Compound, Space group, Method, Remark, Result, experiment
Pd (palladium), Fm-3m, AM05, -, elastic constant C44 80.96 GPa; Poisson's ratio (Hill average) 0.377; longitudinal speed of sound in a polycrystal 4.815 km/s; transverse speed of sound in a polycrystal 2.142 km/s; elastic Debye temperature 294.9 K, "C44 71.73 GPa (single crystal, 300 K), Poisson's ratio 0.39 (polycrystal, 295 K), longitudinal speed of sound 4540 m/s (fcc, 293 K), transverse speed of sound 1900 m/s (fcc), Debye temperature 274 K (fcc)"
Sn5Se2Te3, R-3m, PET-OMat-S (machine-learned potential), -, elastic constant C44 37.49 GPa; Poisson's ratio (Hill average) 0.282; longitudinal speed of sound in a polycrystal 3.321 km/s; transverse speed of sound in a polycrystal 1.829 km/s; elastic Debye temperature 193.8 K, -
VN (vanadium(III) nitride), P63/mmc, PET-OMAD-S (machine-learned potential), -, elastic constant C44 263.6 GPa; Poisson's ratio (Hill average) 0.210; longitudinal speed of sound in a polycrystal 9.915 km/s; transverse speed of sound in a polycrystal 6.008 km/s; elastic Debye temperature 972.5 K, "VN (B1, Fm-3m): Debye temperature 420 K (calorimetric, computed per mole of metal atoms only, low-temperature specific heat); VN (Fm-3m): Poisson's ratio 0.256 (film, VRH average of measured elastic constants)"
NiAl5, R-3c, EAM (force field), -, elastic constant C44 40.80 GPa, -
Mn6IrNi, P-6m2, MACE-MPA-0 (machine-learned potential), -, elastic constant C44 70.74 GPa; Poisson's ratio (Hill average) 0.226; longitudinal speed of sound in a polycrystal 5.249 km/s; transverse speed of sound in a polycrystal 3.123 km/s; elastic Debye temperature 455.4 K, -
Pd6GeSi2, P-6, SevenNet-0 (machine-learned potential), -, elastic constant C44 31.53 GPa, -
fluorite-type CoSi2, Fm-3m, LDA, -, elastic constant C44 96.89 GPa; Poisson's ratio (Hill average) 0.328; longitudinal speed of sound in a polycrystal 7.648 km/s; transverse speed of sound in a polycrystal 3.871 km/s; elastic Debye temperature 559.4 K, "C44 84 GPa (single crystal, 298 K, ultrasonic), Debye temperature 510 K"
B2 HfPt, -, PBEsol, -, elastic constant C44 50.70 GPa; Poisson's ratio (Hill average) 0.421; longitudinal speed of sound in a polycrystal 3.725 km/s; transverse speed of sound in a polycrystal 1.377 km/s; elastic Debye temperature 178.4 K, -
AuCuFe2Bi2, P-4m2, MACE-MPA-0 (machine-learned potential), doubtful: it relaxed to a cell whose proportions differ from the given one's by over 8%, elastic constant C44 31.69 GPa, -
Pd2CoNi, P3m1, MACE-MPA-0 (machine-learned potential), -, elastic constant C44 50.69 GPa; Poisson's ratio (Hill average) 0.336; longitudinal speed of sound in a polycrystal 4.903 km/s; transverse speed of sound in a polycrystal 2.436 km/s; elastic Debye temperature 342.6 K, -
face-centered cubic elemental rhodium, -, optB88-vdW, -, elastic constant C44 180.4 GPa, C44 184 GPa (single crystal)
CsTe2O6, R-3m, PBE, -, elastic constant C44 62.01 GPa; Poisson's ratio (Hill average) 0.230; longitudinal speed of sound in a polycrystal 5.871 km/s; transverse speed of sound in a polycrystal 3.477 km/s; elastic Debye temperature 451.3 K, -
fcc gold, -, LDA, -, elastic constant C44 38.25 GPa; Poisson's ratio (Hill average) 0.438; longitudinal speed of sound in a polycrystal 3.417 km/s; transverse speed of sound in a polycrystal 1.137 km/s; elastic Debye temperature 151.2 K, "C44 42 GPa (fcc), Poisson's ratio 0.42 (fcc, as drawn), longitudinal speed of sound 3.24 km/s (polycrystal, 295 K), transverse speed of sound 1200 m/s (293 K, hard-drawn), Debye temperature 165 K (low-temperature value)"
B2 MgAg, Pm-3m, PBE+D2, -, elastic constant C44 48.22 GPa; Poisson's ratio (Hill average) 0.288; longitudinal speed of sound in a polycrystal 4.434 km/s; transverse speed of sound in a polycrystal 2.418 km/s; elastic Debye temperature 301.6 K, "C44 48 GPa (B2, single crystal, 298 K)"
TiTaNb2N4, P4/mmm, PET-OMat-S (machine-learned potential), -, elastic constant C44 51.08 GPa; Poisson's ratio (Hill average) 0.350; longitudinal speed of sound in a polycrystal 6.790 km/s; transverse speed of sound in a polycrystal 3.264 km/s; elastic Debye temperature 496.1 K, -
rhombohedral diantimony triselenide, R-3m, PET-OMAD-S+D3(BJ) (machine-learned potential), -, elastic constant C44 38.17 GPa, -